Calculated properties

Q: What does PET-OMAD-S (machine-learned potential) give for ZrSiC2 (R3m)?
A: The atomic volume is 13.2 Å³/atom.

Q: What does GFN1-xTB (tight binding) give for anatase TiO2 (I41/amd) (-1% uniaxial strain along [110])?
A: The atomic volume is 10.2 Å³/atom.
As measured, unstrained TiO2 (I41/amd) has a volume of 11.36 Å³/atom (diffraction).

Q: What does r²SCAN give for hexagonal LiO (P63/mmc) (-1.5% biaxial strain in the (0001) plane)?
A: The atomic volume is 8.0 Å³/atom.
In the lab, unstrained LiO (P63/mmc) shows a volume of 8.47 Å³/atom (diffraction).

Q: What does GGA-PBEsol give for LuBa2Cu3O6 (P4/mmm) (-2.4% biaxial strain in the (001) plane)?
A: The atomic volume is 13.9 Å³/atom.
In the lab, unstrained LuBa2Cu3O6 (P4/mmm) shows a volume of 14.55 Å³/atom (diffraction).

Q: What does GGA-PBEsol give for Li4SnSiP4 (Amm2)?
A: The atomic volume is 18.0 Å³/atom.

Task: estimate the GGA-PBEsol result for LaBiAl2O6 (I-42m).
Answer: atomic volume 10.7 Å³/atom

Q: What does PET-MAD-S 1.6 (machine-learned potential) give for TlTi5Se8 (C2/m) (P = 1 GPa)?
A: The atomic volume is 21.3 Å³/atom.
As measured, TlTi5Se8 (C2/m) at ambient pressure has a volume of 21.22 Å³/atom (diffraction).

Task: estimate the r²SCAN result for Li3Ga (Fm-3m).
Answer: atomic volume 15.9 Å³/atom

Q: What does GGA-PBEsol give for Ca3LaTa3O12 (R3m)?
A: The atomic volume is 12.6 Å³/atom.

Task: estimate the GGA-PBEsol result for MoAl5 (P6_322) (uniaxial strain ∥ [0001]: +2%).
Answer: atomic volume 15.3 Å³/atom
In the lab, unstrained MoAl5 (P6322) shows a volume of 15.43 Å³/atom (diffraction).

Task: estimate the GGA-PBEsol result for rock-salt ScS (Fm-3m) (+2% biaxial strain in the (001) plane).
Answer: atomic volume 17.7 Å³/atom
In the lab, unstrained ScS (Fm-3m) shows a volume of 17.23 Å³/atom (diffraction).

Q: What does Tersoff (force field) give for SiGe (I-4m2) (-0.8% biaxial strain in the (001) plane)?
A: The atomic volume is 21.1 Å³/atom.